Computed values

formula & space group & system & experimental value & theory & remark & maximum spin magnetic moment on a single atom [μ_B] \\
\hline
KBe4As3 & P4/mmm & neutral As vacancy (8-fold site), 32-atom cell & - & r2SCAN & - & 0.041 \\
Co₂Cu₅ & Immm & (100) face, 4.9 Å thick & - & PBEsol & - & 1.728 \\
V₂Ti₂O₇ & P1̄ & (010) face, 10.0 Å thick & - & r2SCAN & - & 1.584 \\
InCdTiCl₆ & P312 & (112̄0) face, 9.9 Å thick & - & HSE06 & - & 0.870 \\
SrCa₂CuF₈ & P1̄ & - & - & r2SCAN & - & 0.776 \\
PuCl₃ (plutonium(III) chloride) & P6₃/m & (0001) face, 6.2 Å thick & - & r2SCAN & - & 5.110 \\
SrMnTeO₆ & P312 & - & - & r2SCAN & - & 2.638 \\
scheelite-type SrMoO4 & I41/a & H substituting for O, 6.25% H & - & HSE06 & doubtful: differences from other cells or methods may come from unequal k-meshes, smearings or other settings & 0.463 \\
Cs₂NpBr₆ & Fm3̄m & - & - & HSE06 & - & 3.160 \\
CsNiI₃ & P6₃/mmc & - & - & r2SCAN & not the ground state & 1.436 \\
MnS₂O₆F₂ (manganese(II) fluorosulfate) & P3̄ & isolated sheet, 2 layers thick & - & r2SCAN+D3(BJ) & - & 4.445 \\
LiInP₂O₇ (lithium indium pyrophosphate) & P2₁ & neutral native Li interstitial, cell size N_atoms = 44 & - & HSE06 & doubtful & 0.254 \\
scandium orthoaluminate perovskite & Pnma & substitutional C impurity at the O site (site 1 of 2), 8.33% C-doped & - & HSE06 & doubtful: two programs disagree under PBEsol & 1.066 \\
CaV₂O₆ (calcium metavanadate) & C2/m & substitutional Ge impurity at the O site (site 3 of 3), substituted fraction x = 1/18 & - & HSE06 & doubtful: differences from other cells or methods may come from unequal k-meshes, smearings or other settings & 0.775 \\
Ba₅Cr₅O₁₄ & P3̄m1 & - & ordered moment = 1.4 μB (5-layer polytype, for Cr, 5 K, neutron powder diffraction) & r2SCAN+rVV10 & not the ground state & 2.376 \\
CrPO₅ & P4/n & - & - & r2SCAN+rVV10 & - & 0.880 \\
Rb2NaMnH6 & P-3m1 & (11-20) surface, 8.9 Å film & - & HISS & doubtful: the result may have an error that comes from the set-up or the analysis & 1.768 \\
MnGeO₃ (manganese metagermanate) & Cmcm & - & MnGeO3 (orthopyroxene (enstatite type), Pbca): ordered moment = 4.04 μB (for Mn, 4.2 K, second Mn sublattice, neutron diffraction) & TPSS & not the ground state & 4.447 \\
antifluorite Li₆CoO₄ & - & - & - & PBEsol & - & 2.326 \\
fluorite neptunia & - & (110) face, 3.8 Å thick & - & PBEsol & - & 2.494 \\
Ba₂UMnS₂O₄ & I4/mmm & - & - & HSE06 & - & 4.503 \\
RbLiRuF₆ & P312 & (112̄0) face, 5.3 Å thick & - & HSE06 & doubtful: the run may have ended in a false, metastable or unconverged electronic or spin state & 1.102 \\
perovskite potassium vanadium trifluoride & Pm3̄m & - & - & PBEsol & not the ground state & 2.181 \\
alpha-copper diarsenate & - & neutral O vacancy (site 3 of 4), cell size N_atoms = 44 & - & r2SCAN & not the ground state & 0.733 \\